DFT results

According to r²SCAN, MgBe2ZnSe2S2 in P2 has a static permittivity of 8.1. According to r²SCAN, Sr2GeO4 in P21/m, #11 (pressure: 4 GPa) has a lowest optical phonon at the zone centre (negative if imaginary) of 19.04 cm⁻¹, a mean electronic relative permittivity of 3.157 and a long-wavelength refractive index (mean over directions) of 1.777. At the r2SCAN+D3(BJ)-ATM level, Mg4Al3GaAs4O4 in P1, #1 (remark: doubtful: it includes the strain energy of another functional's geometry) shows an energy of formation of -1.58 eV per atom. According to GGA-PBEsol, rock-salt ZnO in Fm-3m (-0.5% uniaxial strain along [001]) has a lowest optical phonon at the zone centre (negative if imaginary) of 228.4 cm⁻¹. According to PET-OMat-S (machine-learned potential), Mg2SiO4 in P-3m1, #164 ((0001) in-plane biaxial strain of +0.5%) has a mean lattice thermal conductivity at 300 K of 6.204 W/(m K), a lattice thermal conductivity across the c axis at 300 K of 4.061 W/(m K), a lattice thermal conductivity along the c axis at 300 K of 10.49 W/(m K) and a mean lattice thermal conductivity at 300 K with a single isotope of each element of 6.303 W/(m K). Experimentally, unstrained Mg2SiO4 (forsterite, Pnma) has a thermal conductivity of 3.3 W/(m K) (ceramic) and a thermal conductivity of 5.1 W/(m K) (average value). According to HISS, VAu7 in Fm-3m, #225 (same cell size and shape as VRh7) has a calculated band gap of 0.00 eV. According to PET-OMAD-S (machine-learned potential), Ba2SrSO6 in Fm-3m has a bulk modulus of 120 GPa. According to r²SCAN, Sr2SiO4 in P21/m, #11 (pressure: 4 GPa) has a volume of 14.0 Å³ per atom. According to HSE, Pt3Mg in Cmmm, #65 has a density of states within about 0.2 eV of the Fermi level of 0.569 states/eV per atom, a mean Fermi velocity of 5.994 10⁵ m/s, a shear modulus (Hill average) of 79.05 GPa, a Young's modulus (Hill average) of 210.4 GPa, a Poisson's ratio (Hill average) of 0.331 and a longitudinal speed of sound in a polycrystal of 4.326 km/s. According to RS-DDH, MgBe2S3 in Cc, #9 has a calculated smallest direct gap of 4.780 eV. At the HSE level, Zr4GeC2As in P-6m2, #187 shows a density of states within about 0.2 eV of the Fermi level of 0.288 states/eV per atom. According to HSE, Y3Sc2GaN6 in Cmmm, #65 has a density of 5.500 g/cm³, a mean distance to the nearest neighbour of 2.320 Å, a lattice constant a of 4.697 Å, a lattice constant b of 14.04 Å, a lattice constant c of 4.673 Å and a mean distance from the Ga site to its 6 nearest neighbours of 2.336 Å. According to GGA-PBEsol, SnGe2N4 in Imma, #74 ((010) biaxial strain, ε∥ = +1.5%, ε⊥ = 0) has an energy relative to the unstrained cell of 7.887 meV/atom and a mean in-plane stress, positive in tension of 7.374 GPa. At the PET-OMat-S (machine-learned potential) level, RbAu2SbSe4 in I222 (at 1.5 GPa) shows a volume of 30.6 Å³ per atom. According to r2SCAN+D4, RbInO2 in R-3m, #166 (same cell size and shape as KInO2) has a lowest optical phonon at the zone centre (negative if imaginary) of 100.8 cm⁻¹, a mean electronic relative permittivity of 3.757, a long-wavelength refractive index (mean over directions) of 1.938 and a birefringence (extraordinary less ordinary index) of -0.127. According to rev-vdW-DF2, Cs2KIn2I5 in C2/m, #12 (remark: doubtful: it includes the strain energy of another functional's geometry) has an energy of formation of -1.33 eV per atom. At the r²SCAN level, TaVTi4Ga2 in I4/mmm, #139 shows a net moment of 0.30 μB per atom. According to PET-OMat-S (machine-learned potential), CaYCuZn in F-43m, #216 has a longitudinal speed of sound in a polycrystal of 4.076 km/s, a transverse speed of sound in a polycrystal of 2.195 km/s and an elastic Debye temperature of 258.8 K. At the GGA-PBEsol level, Mg2AuN in R3m, #160 shows a lowest optical phonon at the zone centre (negative if imaginary) of 81.93 cm⁻¹. According to r2SCAN+SOC, Na2TiCl6 in P-3m1, #164 has a hole mass (harmonic mean over directions) of 1.710 m_e. According to WC, Bi2O2Se in I4/mmm (+3% biaxial strain in the (110) plane) has a volume of 19.0 Å³ per atom. As measured, unstrained Bi2O2Se (I4/mmm) has a volume of 18.49 Å³/atom (diffraction). At the evGW@r2SCAN level, K3GeSe3 in C2/m, #12 ((010) in-plane biaxial strain of -3.6%) shows a calculated band gap of 4.18 eV. According to HSE, SrAg2SeTe in P3m1 has a lattice constant a of 4.587 Å, a lattice constant c of 7.490 Å, a density of 6.205 g/cm³ and a mean distance to the nearest neighbour of 2.875 Å. At the LMBJ level, Al3GaTe6 in P1, #1 shows a calculated band gap of 0.91 eV. According to GGA-PBEsol, RbCdP in P63/mmc, #194 (remark: doubtful: the gap is so narrow that the bands may be inverted) has a mean electron mass of 0.04 electron masses. According to BEEF-vdW, V3S2 in I4/mmm, #139 (pressure: 6 GPa) has a volume of 13.9 Å³ per atom. At the r2SCAN+SOC level, TiV5Sn2 in P-4m2, #115 shows a density of states within about 0.2 eV of the Fermi level of 1.427 states/eV per atom. According to DD-r2SCANH, Li2Tl2STe3 in C2, #5 has a calculated smallest direct gap of 1.441 eV. According to GGA-PBEsol, In2Ga4Sb5P in Cm, #8 has a longitudinal speed of sound in a polycrystal of 3.981 km/s, a transverse speed of sound in a polycrystal of 2.228 km/s and an elastic Debye temperature of 240.9 K. At the r²SCAN level, CdZn4Te5 in R3m, #160 shows a lowest optical phonon at the zone centre (negative if imaginary) of 26.53 cm⁻¹, a mean electronic relative permittivity of 7.740 and a long-wavelength refractive index (mean over directions) of 2.782. At the GGA-PBEsol level, Ge5Si2C in Cmm2, #35 (pressure: 4 GPa) shows a calculated band gap of 0.00 eV. According to r2SCAN+rVV10, Nb2O2IBr3 in P1, #1 has a calculated smallest direct gap of 1.232 eV.